Simulation summary

Crystal	Space group	Theory	Remark	Average volume per atom [A^3/atom]	measured
vacancy-ordered double perovskite Cs2SnBr6	Fm-3m, #225	rev-vdW-DF2	-	35	-
cesium holmium zinc telluride CsHoZnTe3	Cmcm, #63	rVV10	-	36	volume = 35.31 Å³/atom (153 K, diffraction)
Bi4Si3O12	I-43d	hybrid DFT (HSE06)	-	15	volume = 14.28 Å³/atom (diffraction)
Bi7O5F11	C2, #5	vdW-DF2	-	16	volume = 14.85 Å³/atom (293 K, diffraction)
chalcopyrite CuInSe2	-	hybrid DFT (HSE06)	-	25	volume = 24.29 Å³/atom (diffraction)
1T-SnSe2	-	PBE0	-	29	volume = 25.73 Å³/atom (diffraction)
CsTa3O6(SeO3)2	P-3m1, #164	revPBE+D3	-	16	volume = 15.47 Å³/atom (293 K, diffraction)
chromium chloride CrCl2	Pnnm, #58	PBE+D3	D3 may have made this false	21	volume = 22.88 Å³/atom (diffraction)
PbSiO3	P2/c	r²SCAN0	-	15	volume = 14.79 Å³/atom (diffraction)
Pd3Pb	Pm-3m	vdW-DF2	-	20	volume = 16.16 Å³/atom (diffraction)
BaEr2CuO5	Pnma	r²SCANh	-	13	volume = 13.53 Å³/atom (diffraction)
1:2 ordered perovskite Ba3MgTa2O9	-	BLYP	-	14	volume = 13.65 Å³/atom (diffraction)
cesium copper niobium selenide Cs2CuNbSe4	Fddd, #70	MS2	-	34	volume = 33.39 Å³/atom (293 K, diffraction)
NaSmP2S6	P21/c, #14	DFT (LDA)	-	20	volume = 21.80 Å³/atom (diffraction)
K3CdB5O10	P21/c	PBE0	it relaxed far from the starting structure	15	volume = 13.75 Å³/atom (296 K, diffraction)
K3Nb2AsSe11	Cc, #9	hybrid DFT (HSE06)	-	30	volume = 27.76 Å³/atom (diffraction)
thorium selenide Th2Se5	Pbcn, #60	B3LYP	-	26	volume = 24.07 Å³/atom (diffraction)
Cs2AgInCl6 double perovskite	-	DFT (PBE)	-	30	volume = 28.68 Å³/atom (213 K, diffraction)
GdRh	Pm-3m	PET-OMat (a learned potential that was trained on PBE), at its own relaxed structure and not DFT's	-	21	volume = 20.27 Å³/atom (diffraction)
bismuth molybdenum oxide Bi2Mo3O12	P21/c, #14	BLYP	it relaxed far from the starting structure	16	volume = 13.99 Å³/atom (diffraction)
chalcopyrite CuInS2	I-42d, #122	AM05	-	21	volume = 21.20 Å³/atom (diffraction)
C15 Laves phase CeIr2	-	vdW-DF3-opt2	-	18	-
barium strontium titanium oxide Ba3Sr2Ti5O15	C2/m, #12	DFT (PBE)	-	13	-
perite PbBiO2Cl	-	vdW-DF2	-	22	volume = 19.49 Å³/atom (diffraction)
Bi2O2Se	I4/mmm, #139	DFT (PBEsol)	-	18	volume = 18.49 Å³/atom (diffraction)
Rh2O3	R-3c	DFT (PBE)	-	11	-
cubic perovskite CsCaCl3	Pm-3m, #221	r²SCAN0	-	32	-
rock-salt CsF	Fm-3m	rev-vdW-DF2	-	27	volume = 27.11 Å³/atom (diffraction)
anosovite-type Ta3N5	-	hybrid DFT (HSE06)	-	13	volume = 12.73 Å³/atom (diffraction)
scheelite-type BaWO4	I41/a, #88	hybrid DFT (HSE06)	-	17	-
defect chalcopyrite HgGa2Se4	-	HSEsol	-	25	-
Ba2InSbSe5	Cmc21, #36	rVV10	-	31	volume = 29.56 Å³/atom (153 K, diffraction)